Computed values

We ran RPBE on the (110) surface plane of ZrPdAu intermetallic (space group P4/mmm) and found that its H adsorption energy (RPBE) is -0.33 eV.
When MgB₂F₈ (space group P3̄m1) is calculated with a hybrid's calculation of manganese's light (HSE06 ΔSCF on r²SCAN+U's structure, scaled to measurement), the Mn²⁺ photoluminescence (PL) energy is 2.38 eV.
We ran HISS on NaHgF₃ (sodium mercury fluoride) (space group R3c) and found that its calculated bandgap energy Eg from HISS is 4.36 eV and its calculated difference between the lowest direct and fundamental band gaps (E_dir − Eg) in HISS is 0.00 eV.
When LiBa₂LuSi₂ (lithium barium lutetium silicide) (space group P4̄m2) is calculated with r²SCAN+rVV10, the volumetric elastic modulus is 38 GPa, the G is 21 GPa and the E-modulus is 54 GPa.
We ran r²SCAN+rVV10 on Li₃NpO₅ (lithium neptunium oxide) (space group Cmcm) and found that its E_f is -2.46 eV/atom.
We ran DD-r²SCANH with spin-orbit coupling on RbBiRh₂O₆ (rubidium bismuth rhodium oxide) (space group R3̄) and found that its difference between the lowest direct and fundamental band gaps (E_dir − Eg) in DD-r2SCANH is 0.31 eV.
We ran r²SCAN on Ba₂PtO (barium platinum oxide) (space group P6₃/mmc) and found that its calculated density is 7.68 g/cm^3, its formation energy with respect to competing phases is 163 meV per atom and its atomisation energy per atom is 4.81 eV/atom.
We ran r²SCAN, against HSE06's band edges on a Li atom occupying a Mg lattice site in ordered Mg₀.₅Zn₀.₅S (space group I4̄2d) and found that its dopant acceptor ionization energy EA − EV is 0.87 eV and its distance of the deepest charge transition level from the closer band edge is 0.87 eV.
We ran r²SCAN on the (131) surface plane of ThCoGe₂ (thorium cobalt germanide) (space group Cmcm) (remark: on (131), nearest to Co and Th) and found that its r2SCAN energy of CH₄ fragments coadsorbed on neighboring sites is 0.79 eV.
We ran r²SCAN+rVV10 on Hf₉Pb₄C₆ (hafnium lead carbide) (space group R3̄m) and found that its E_f is -0.83 eV/atom.
We ran r²SCAN on C₁₁H₆O₁₀ (space group P2₁/c) and found that its r2SCAN-calculated ε_inf is 2.14.
When HfO2: monoclinic HfO2 with 1 F, 1 La and 1 O added, and 1 Hf removed, in charge state −2, structure 14f422 is calculated with our DFT code (PBEsol), the energy referenced to the starting point is 0.59 eV.
When LaIn₃ intermetallic (space group Pm3̄m) is calculated with r²SCAN, the E_f is -0.59 eV/atom. Experimentally, it has a formation enthalpy of -49.94 kcal/mol (AuCu3 type, 298 K, DTA).
We ran GGA-PBE on the (110) surface plane of Sc₃Ir intermetallic (space group Pm3̄m) (another cut) (remark: perhaps lowered by a distortion) and found that its γ_surf is 1.23 J/m².
When Cs₂HfS₃ (cesium hafnium sulfide) (space group Cmcm) is calculated with HSE, the E_f is -1.67 eV/atom.
We ran r²SCAN on CsCl-type CuPd and found that its calculated density is 10.67 g/cm^3, its atomisation energy per atom is 4.12 eV/atom and its total DOS at the Fermi energy is 0.554 per eV per atom.
We ran r²SCAN+rVV10 on Y3Ni4I (space group P-6m2) and found that its E_f is -0.56 eV/atom.
We ran r²SCAN+rVV10 on RbGeCl₃ (space group P2₁/m) and found that its calculated density is 2.97 g/cm^3, its formation energy with respect to competing phases is -28 meV per atom and its atomisation energy per atom is 3.33 eV/atom.
When Cu₂Zn₂O₃ (copper zinc oxide) (space group C2) is calculated with HSE, the calculated energy band gap is 2.05 eV.
We ran r²SCAN on PbTiO4 (space group P21212) and found that its V/N is 11.9 Å³ per atom.
We ran optB86b-vdW on TiTeSe (space group P3m1) and found that its E_f is -0.93 eV/atom.
We ran HSE on Ba₃S₄I₂ (space group C2/c) and found that its calculated energy band gap is 3.25 eV.
When L12 Al₃Y (space group Pm3̄m) is calculated with r²SCAN, the net spin moment is 0.00 Bohr magnetons per atom.
We ran r²SCAN on alpha-AlNaO₂ and found that its V/N is 9.4 Å³ per atom.
We ran VASP (RPBE) on the +1.2% strained Pt₃In/Re/Ir(111) surface at 150 °C and found that its d-band center εd is -2.68 eV, its minimum exchange energy with the second layer is 1.39 eV, its energy change upon adsorption of CO is -0.695 eV, its M–CO stretching frequency of atop CO is 442 1/cm and its C–O stretch frequency of on-top CO is 2051 1/cm.
When the (001) surface plane of BaIr₂Ge₂ (barium iridium germanide) (space group I4/mmm) is calculated with r²SCAN, the γ_surf is 0.75 J/m².
We ran r²SCAN on SnSi4O(AsO4)6 (space group R-3) and found that its calculated energy band gap is 4.12 eV.
We ran r²SCAN on SiC: 4H-SiC with 2 Cl and 1 H added, in charge state +2, structure 711f65 and found that its energy referenced to the starting point is -1.45 eV.
When LuOCl (space group R3̄m) is calculated with HSE, the calculated smallest direct gap is 6.30 eV.
When the (001) surface plane of AuBa₂O₂I (space group C2/m) (another cut) is calculated with r²SCAN+rVV10 (remark: may be polar), the γ_surf is 0.68 J/m².
When Hf₃In₆Sn₃B₄ (hafnium indium tin boride) (space group P3̄m1) is calculated with r²SCAN, the calculated density is 8.64 g/cm^3, the formation energy with respect to competing phases is 52 meV per atom, the atomisation energy per atom is 4.66 eV/atom and the total DOS at the Fermi energy is 0.29 per eV per atom.
When AlAs on GaAs at −2.5% strain, cation first is calculated with HSE06 with PBE spin-orbit shift and PBE potential alignment (remark: positive if it keeps its carrier in the second material), the valence-band offset ΔEv is 0.548 eV and the conduction-band offset ΔEc is -0.198 eV.